{"compound": "tetragonal VPdAu", "space_group": "I4mm, tetragonal", "method": "MACE-MPA-0 (machine-learned potential)", "frequency of the lowest Γ-point optical mode (negative values denote imaginary frequencies) [cm-1]": 82.45}
{"compound": "tetragonal MoCr4", "space_group": "I4/m, tetragonal", "method": "r2SCAN", "remark": "doubtful: the average over energy may be far from the value at the Fermi level itself, and can even change the other way", "electronic DOS in a window of about ±0.4 eV centered on the Fermi energy [states/eV per atom]": 0.697}
{"compound": "monoclinic In2Te5 (diindium pentatelluride)", "space_group": "C2/m, monoclinic", "system": "atomically thin sheet, N = 2 layers", "method": "HISS", "theoretical lowest direct band-gap energy E_dir [eV]": 2.074}
{"compound": "tetragonal ScGeO", "space_group": "P4/nmm, tetragonal", "system": "substitutional chlorine on the oxygen site, 1-in-8 replacement", "method": "r2SCAN", "cell parameter a [Å]": 3.780, "c-axis length [Å]": 6.836, "⟨d⟩ from the doped site to its 4 NNs [Å]": 2.400, "ΔV/V (per-atom volumes) [%]": 4.126}
{"compound": "tetragonal Cu2CdO4", "space_group": "I4_1/a, tetragonal", "method": "PBEsol+D3(BJ)", "remark": "doubtful: it includes the strain energy of another functional's geometry", "formation enthalpy [eV atom⁻¹]": -0.73}
{"compound": "LiO", "space_group": "P-6m2", "system": "(11-20) surface, 9.3 Å film", "method": "r2SCAN+D4", "EA [eV]": 2.16}
{"compound": "tetragonal Cd2SnSe4", "space_group": "I-4, tetragonal", "system": "substitutional aluminum on the tin site, 1-in-5 replacement", "method": "r2SCAN", "cell parameter a [Å]": 5.833, "c-axis length [Å]": 11.74, "⟨d⟩ from the doped site to its 4 NNs [Å]": 2.405, "ΔV/V (per-atom volumes) [%]": -1.660}
{"compound": "tetragonal V3W2Al", "space_group": "P4/mmm, tetragonal", "method": "r2SCAN+D3(BJ)", "formation enthalpy [eV atom⁻¹]": -0.14}
{"compound": "tetragonal SrGeN2(110) surface", "space_group": "I-42d, tetragonal", "system": "t_film = 4.0 Å", "method": "PBEsol", "EA [eV]": 2.39}
{"compound": "orthorhombic Cs2Sb(100) surface", "space_group": "Pnma, orthorhombic", "system": "t_film = 16.0 Å", "method": "PBEsol", "surface energy per unit area [J/m^2]": 0.18}
{"compound": "InAlTe3", "space_group": "P21/c", "system": "(010) surface, 12.2 Å film", "method": "PBEsol", "ionization potential (IP) [eV]": 5.42}
{"compound": "cubic MgO2 (magnesium dioxide)", "space_group": "Pa-3, cubic", "system": "substitutional arsenic on the magnesium site, 1-in-16 replacement", "method": "PBEsol", "remark": "doubtful: the cell's symmetry or starting geometry may have kept it from a lower structure", "substitution energy E_sub [eV]": 6.53}
{"compound": "AgAl4InSe8", "space_group": "P-42m", "method": "WC", "volume [Å³/atom]": 25.0}
{"compound": "tetragonal Mg4PtCu(100) surface", "space_group": "I422, tetragonal", "system": "t_film = 9.6 Å", "method": "HSE12s", "theoretical bandgap [eV]": 0.00}
{"compound": "tetragonal AgAlTe2 (silver aluminum ditelluride)", "space_group": "I-42d, tetragonal", "system": "substitutional tungsten on the silver site, 1-in-8 replacement", "observed": "undoped AgAlTe2 (I-42d): band gap 2.3 eV", "method": "B1WC", "remark": "doubtful: a missing or small moment may come from starting with too little spin, or none", "theoretical largest spacing between adjacent energy levels near the Fermi level [eV]": 0.720, "theoretical ε(lowest unoccupied) − ε(highest occupied) [eV]": 0.000, "total spin magnetic moment of the cell [μB]": 1, "largest on-site spin moment [μB]": 0.540}
{"compound": "cubic MgHfZn2", "space_group": "Fm-3m, cubic", "method": "PET-OMat-S (machine-learned potential)", "remark": "without LO-TO splitting", "top zone-centre optical mode [cm-1]": 243}